4H-lead iodide (space group P63mc), two-dimensional (2D) nanosheet, 2-layer by PBE0@PBE => calculated electronic band gap 3.84 eV; vs measured: PbI2 (P63mc): optical gap = 2.58 eV (nanostructure, 3 layers, 3 nm, 4 K, exciton photoluminescence peak wavelength)